Calculated properties

With DFT (PBEsol), we obtain for CsKS in F-43m a m_e* of 0.35 m_e.
With r2SCAN meta-GGA, we obtain for rutile WO2 in P42/mnm a density of electronic states g(E) within roughly 0.2 eV on either side of the Fermi level of 0.254 states/eV per atom.
Calculations on B1 lithium chloride with GW (G0W0 from PBE) yield a calculated electronic band gap of 9.10 eV. In experiments on it, the band gap is 9.4 eV (NaCl structure).
With DFT (PBEsol), we obtain for tantalum monoarsenide in F-43m a ΔE_f of 0.59 eV/atom.
Calculations on ordered AlP0.5As0.5 in R3m ((11-20)-plane biaxial strain: -3.6%) with GFN1-xTB (tight binding) yield a mean atomic volume of 20.5 A^3/atom.
With DFT (PBEsol), we obtain for vanadium(IV) oxide in P21/c a density of electronic states g(E) within roughly 0.4 eV on either side of the Fermi level of 0.425 states/eV per atom, a spin polarization P close to the Fermi level of 85.36 % and a maximum site-projected spin moment of 0.812 μB.
Calculations on a sheet of GeBi2Te4 (+3% biaxial strain in its plane) with DFT (PBE) yield an average nearest-neighbor distance of 3.067 angstrom, a thickness t measured between outermost atomic centres of 11.02 angstrom, a shortest Te nearest-neighbour distance of 2.897 angstrom and a largest Te–ligand distance in the first coordination shell of 3.377 angstrom.
Calculations on Hf2Zr2C3N in R-3m ((0001)-plane biaxial strain: -1.2%) with DFT-LDA yield a density of electronic states g(E) within roughly 0.2 eV on either side of the Fermi level of 0.177 states/eV per atom.
With PET-OMat-S (machine-learned potential), we obtain for ilmenite-type nickel titanium oxide a mean atomic volume of 10.4 A^3/atom. In the lab, it shows a volume of 10.08 Å³/atom (diffraction).
With r2SCAN meta-GGA, we obtain for Sr2FeCuO6 in Fm-3m (uniaxial strain ε = +2.4% along [111]) a magnetic moment per atom of 0.43 μ_B/atom.
Calculations on Co3Cu2 in P3m1 with DFT (PBE) yield a density of electronic states g(E) within roughly 0.2 eV on either side of the Fermi level of 0.831 states/eV per atom, a spin polarization P close to the Fermi level of -59.86 % and a maximum site-projected spin moment of 1.633 μB.
With DFT (PBE), we obtain for a sheet of GaTe a m_e* of 0.28 m_e.